Computed values

At the PBEsol level, ordered Cs0.75Rb0.25 (Fm-3m, cubic) (-1% biaxial strain in the (111) plane) shows a density of states within about 0.2 eV of the Fermi level of 1.068 states/eV per atom, a mean Fermi velocity of 4.445 10⁵ m/s, an energy relative to the unstrained cell of 0.315 meV/atom and a mean in-plane stress, positive in tension of -0.055 GPa.

At the MS2 level, MgPtAs2 (R3m) shows a density of states within about 0.2 eV of the Fermi level of 0.554 states/eV per atom and a mean Fermi velocity of 4.549 10⁵ m/s.

Experimentally, CoO (Fm-3m) has an ordered moment of 3.8 μB (rock salt, for Co). According to MS2, rock-salt cobaltous oxide (remark: not the ground state) has a density of states within about 0.2 eV of the Fermi level of 2.207 states/eV per atom, a mean Fermi velocity of 1.189 10⁵ m/s, a spin polarisation near the Fermi level of -71.76 % and a largest spin moment on one atom of 2.398 μB.

Experiment gives Au (Fm-3m) a shear modulus of 28 GPa (fcc, polycrystal), a Young's modulus of 79 GPa (fcc), a C11 of 186 GPa (fcc, single crystal, 298 K) and a C12 of 157 GPa (single crystal, 298 K, adiabatic). At the PBEsol level, Au (Fm-3m) shows a density of states within about 0.2 eV of the Fermi level of 0.284 states/eV per atom, a mean Fermi velocity of 13.36 10⁵ m/s, a shear modulus (Hill average) of 24.10 GPa, a Young's modulus (Hill average) of 69.17 GPa, an elastic constant C11 of 194.9 GPa and an elastic constant C12 of 168.2 GPa.

According to WC, Pd3Ni3GeSi2 (P-6, hexagonal) (+2.4% biaxial strain in the (0001) plane, other dimensions held) has a density of states within about 0.2 eV of the Fermi level of 0.257 states/eV per atom.

According to GFN1-xTB (tight binding), TaSi4C5 (R3m, rhombohedral) has a density of states within about 0.2 eV of the Fermi level of 0.284 states/eV per atom.

According to RPBE, a 2D form of TaSnS4 has a density of states within about 0.2 eV of the Fermi level of 0.486 states/eV per atom.

According to PBE, PtPdGeSi (Pm, monoclinic) has a density of states within about 0.2 eV of the Fermi level of 0.265 states/eV per atom.

When Co (Fm-3m) is measured, the Young's modulus is 199.7 GPa (β (fcc), 298 K) and the C11 is 225 GPa (298 K). When Co (P63/mmc) is measured, the shear modulus is 80 GPa (298 K). According to PBE, Co (Fm-3m) has a density of states within about 0.2 eV of the Fermi level of 1.182 states/eV per atom, a mean Fermi velocity of 3.728 10⁵ m/s, a spin polarisation near the Fermi level of -73.58 %, a shear modulus (Hill average) of 103.5 GPa, a Young's modulus (Hill average) of 267.5 GPa and an elastic constant C11 of 296.6 GPa.

According to PBE, AlB2-type NbB2 (P6/mmm) has a density of states within about 0.2 eV of the Fermi level of 0.344 states/eV per atom, a mean Fermi velocity of 8.117 10⁵ m/s, a Drude plasma energy (mean over directions) of 8.428 eV, a Drude plasma energy (in the basal plane) of 8.315 eV, a Drude plasma energy (along c) of 8.648 eV and a resistivity times mean free path, ρλ (mean over directions) of 6.031 10⁻¹⁶ Ω m².

According to MS2, θ-tantalum(III) nitride has a density of states within about 0.2 eV of the Fermi level of 0.029 states/eV per atom.

At the LDA level, HfSi (Cmmm) shows a density of states within about 0.2 eV of the Fermi level of 0.398 states/eV per atom.

At the PBE level, BaSrZrNbO6 (P4mm, tetragonal) (-1.2% biaxial strain in the (100) plane) shows a density of states within about 0.2 eV of the Fermi level of 0.223 states/eV per atom, an energy relative to the unstrained cell of 4.774 meV/atom and a mean in-plane stress, positive in tension of -4.331 GPa.

According to PBE, CuTlAl (Fmmm, orthorhombic) has a density of states within about 0.2 eV of the Fermi level of 0.411 states/eV per atom.

At the rVV10 level, PdGe (P63/mmc) shows a density of states within about 0.2 eV of the Fermi level of 0.561 states/eV per atom.

At the PBEsol level, ZrN (zirconium(III) nitride) (P63/mmc, hexagonal) (-1.5% biaxial strain in the (0001) plane) shows a density of states within about 0.2 eV of the Fermi level of 0.277 states/eV per atom, an energy relative to the unstrained cell of 10.13 meV/atom and a mean in-plane stress, positive in tension of -9.068 GPa.

At the PBE level, Nb2NPO (P2/m, monoclinic) (on the lattice of V2NPO) shows a density of states within about 0.2 eV of the Fermi level of 0.457 states/eV per atom.

At the LDA level, SnReSeTe3 (P3m1, trigonal) shows a density of states within about 0.2 eV of the Fermi level of 0.669 states/eV per atom.

According to r2SCAN, CsCl-type RhIn has a density of states within about 0.2 eV of the Fermi level of 0.542 states/eV per atom and a mean Fermi velocity of 4.192 10⁵ m/s.

At the r2SCAN level, NiAl (nickel monoaluminide) (C2/m, monoclinic) (-2% biaxial strain in the (010) plane) shows a density of states within about 0.2 eV of the Fermi level of 0.469 states/eV per atom, an energy relative to the unstrained cell of 8.859 meV/atom and a mean in-plane stress, positive in tension of -5.720 GPa.

According to AM05, MnNiAgGe (F-43m, cubic) has a density of states within about 0.2 eV of the Fermi level of 0.457 states/eV per atom, a mean Fermi velocity of 4.768 10⁵ m/s, a spin polarisation near the Fermi level of 1.24 % and a largest spin moment on one atom of 3.606 μB.

At the PBE level, NaGa4 (I4/mmm, tetragonal) (-3.6% biaxial strain in the (001) plane) shows a density of states within about 0.2 eV of the Fermi level of 0.198 states/eV per atom and a mean in-plane stress, positive in tension of -3.338 GPa.

According to PBEsol, ZrPtNi2Si4 (Pm, monoclinic) (+3% shear strain between [010] and [001]) has a density of states within about 0.2 eV of the Fermi level of 0.394 states/eV per atom, an energy relative to the unstrained cell of 2.514 meV/atom and a shear stress of 1.837 GPa.

According to PBE, Nb2C (niobium hemicarbide) (P-3m1, trigonal) has a density of states within about 0.2 eV of the Fermi level of 0.485 states/eV per atom.

At the PBE level, Ag4CuNiSn2 (Pm, monoclinic) (+2.4% biaxial strain in the (100) plane, other dimensions held) shows a density of states within about 0.2 eV of the Fermi level of 0.371 states/eV per atom, an energy relative to the unstrained cell of 10.63 meV/atom and a mean in-plane stress, positive in tension of 3.852 GPa.

At the WC level, Ag2CuSn (P3m1, trigonal) (at 2.5 GPa) shows a density of states within about 0.2 eV of the Fermi level of 0.344 states/eV per atom.

According to vdW-DF, Li3RuC4 (Immm, orthorhombic) has a density of states within about 0.2 eV of the Fermi level of 0.299 states/eV per atom.

According to SCAN, Hf2Zr2C3N (R3m, rhombohedral) (+3% uniaxial strain along [0001], other dimensions held) has a density of states within about 0.2 eV of the Fermi level of 0.159 states/eV per atom.

At the PBEsol level, cubic Laves phase ZrZn2 shows a density of states within about 0.2 eV of the Fermi level of 1.268 states/eV per atom.

At the PW91 level, Zn4P2S (P4/mmm, tetragonal) (remark: doubtful) shows a density of states within about 0.2 eV of the Fermi level of 0.295 states/eV per atom.

According to PBE, Al5Co2MnPtNi (Pm, monoclinic) has a density of states within about 0.2 eV of the Fermi level of 0.465 states/eV per atom, a spin polarisation near the Fermi level of -8.62 % and a largest spin moment on one atom of 1.409 μB.

According to PBE, MnNi2In (Fm-3m, cubic) (on the lattice of MnCu2In) has a density of states within about 0.2 eV of the Fermi level of 0.740 states/eV per atom, a mean Fermi velocity of 4.516 10⁵ m/s, a spin polarisation near the Fermi level of -36.27 %, a shear modulus (Hill average) of 24.94 GPa, a Young's modulus (Hill average) of 68.65 GPa and an elastic constant C11 of 100.2 GPa.